Calculated properties

With WC, we obtain for Sn2C3Si3 in Cm (under uniaxial strain of +2.25% in the [001] direction) a density of states within about 0.2 eV of the Fermi level of 0.169 states/eV per atom. Calculations on ZrCrN2 in P-6m2 with r2SCAN (remark: not the ground state) yield a density of states within about 0.2 eV of the Fermi level of 0.330 states/eV per atom, a mean Fermi velocity of 4.733 10⁵ m/s, a spin polarisation near the Fermi level of 14.92 % and a largest spin moment on one atom of 3.195 μB. Calculations on LaZn2Pt3 in Cmmm with revPBE (remark: doubtful: the k-mesh, or the interpolation on it, may be too coarse) yield a density of states within about 0.2 eV of the Fermi level of 0.527 states/eV per atom. With PBE+D3, we obtain for TlInTe3 in R3m a density of states within about 0.2 eV of the Fermi level of 0.500 states/eV per atom. Calculations on Zr3Fe4Sb2 in P-62m ([11-20] axis strained by +4.5%, remaining dimensions unchanged) with SCAN (remark: doubtful: the average over energy may be far from the value at the Fermi level itself, and can even change the other way) yield a density of states within about 0.2 eV of the Fermi level of 0.775 states/eV per atom. Calculations on ZrSSe in P-6m2 (on the lattice of MoSSe) with PBE+D3(BJ) yield a density of states within about 0.2 eV of the Fermi level of 0.571 states/eV per atom. Calculations on NbMoN2 in P-6m2 with PBE yield a density of states within about 0.2 eV of the Fermi level of 0.478 states/eV per atom and a mean Fermi velocity of 3.773 10⁵ m/s. With r2SCAN, we obtain for L12 PtPd3 (using the MnPd3 cell parameters) a density of states within about 0.2 eV of the Fermi level of 1.821 states/eV per atom and a mean Fermi velocity of 2.786 10⁵ m/s. With SCAN, we obtain for TaNbS3Se in P3m1 a density of states within about 0.2 eV of the Fermi level of 0.831 states/eV per atom. With PBE+D4, we obtain for InAg3Se2 in Pmmm (using the InNa3Se2 cell parameters) (remark: doubtful: the k-mesh, or the interpolation on it, may be too coarse) a density of states within about 0.2 eV of the Fermi level of 0.324 states/eV per atom. With PBE, we obtain for FePtNi2 in Pmm2 (-4.5% (001) biaxial strain, out-of-plane dimension fixed) a density of states within about 0.2 eV of the Fermi level of 0.855 states/eV per atom, a spin polarisation near the Fermi level of -54.19 %, a largest spin moment on one atom of 2.890 μB, an energy relative to the unstrained cell of 82.72 meV/atom and a mean in-plane stress, positive in tension of -26.00 GPa. As measured, unstrained HfN (Fm-3m) has a Young's modulus of 420 GPa (ceramic, 298 K, 5% porosity), a C11 of 679 GPa (295 K, neutron scattering) and a C12 of 119 GPa (295 K, neutron scattering). As measured, unstrained HfN (cubic, Fm-3m) has a shear modulus of 202 GPa. Calculations on delta-HfN (using the ScN cell parameters) with LDA yield a density of states within about 0.2 eV of the Fermi level of 0.278 states/eV per atom, a mean Fermi velocity of 11.77 10⁵ m/s, a shear modulus (Hill average) of 187.6 GPa, a Young's modulus (Hill average) of 474.8 GPa, an elastic constant C11 of 756.2 GPa and an elastic constant C12 of 128.1 GPa. With revTPSS, we obtain for MgCuF4 in Cmmm a density of states within about 0.2 eV of the Fermi level of 0.500 states/eV per atom, a spin polarisation near the Fermi level of -100 % and a largest spin moment on one atom of 0.769 μB. With LDA, we obtain for Ir2Au2Ga3Al3 in Pm a density of states within about 0.2 eV of the Fermi level of 0.213 states/eV per atom. With r2SCAN, we obtain for a sheet of NbW3S8 a density of states within about 0.2 eV of the Fermi level of 0.281 states/eV per atom. With PBEsol, we obtain for TaCoAl in Cmmm (under an applied pressure of 3 GPa) a density of states within about 0.2 eV of the Fermi level of 0.775 states/eV per atom.